First-principles data

Crystal  Space group  Case  expt.  Theory  Result
InMgZr2  P4/mmm, no. 123  cell parameters taken from Zr2InAl  -  SG4  computed bandgap 0.00 eV
Ag2Zn3  R-3m, no. 166  -  -  DFT-r2SCAN  mean atomic volume 15.2 Å³/atom
GaInSTe2  Cc, no. 9  -1% (001) biaxial strain  -  DFT-PBEsol  strain energy per atom 1.143 meV per atom; average in-plane stress (tensile positive) -0.627 GPa
LaSc4  I4/mmm, no. 139  +2.4% axial strain in the [001] direction  -  DFT (LDA)  mean atomic volume 25.1 Å³/atom
BHfPt3  Pm-3m, no. 221  -  -  DFT-HSE06  near-Fermi-level density of states (DOS, window half-width ≈ 0.2 eV) 0.539 states/eV per atom
BiKS2  P-3m1, no. 164  -  BiKS2 (R-3m): volume 27.18 Å³/atom (293 K, diffraction)  PET-OMat-S+D3(BJ) (machine-learned potential)  mean atomic volume 26.9 Å³/atom
B3GaO12Sc4  P-1, no. 2  -  -  MACE-MPA-0 (machine-learned potential)  polycrystalline shear modulus in the Voigt-Reuss-Hill approximation 33.32 GPa; isotropic Young's modulus in the Voigt–Reuss–Hill (VRH) scheme 85.26 GPa; VRH Poisson's ratio 0.279; longitudinal sound velocity vl (polycrystalline) 5.844 km s⁻¹; S-wave velocity of the polycrystalline material 3.233 km s⁻¹; θD from elastic constants 464.0 K
InRbS2  R-3m, no. 166  -  -  mTASK  electron effective mass m* 0.51 m0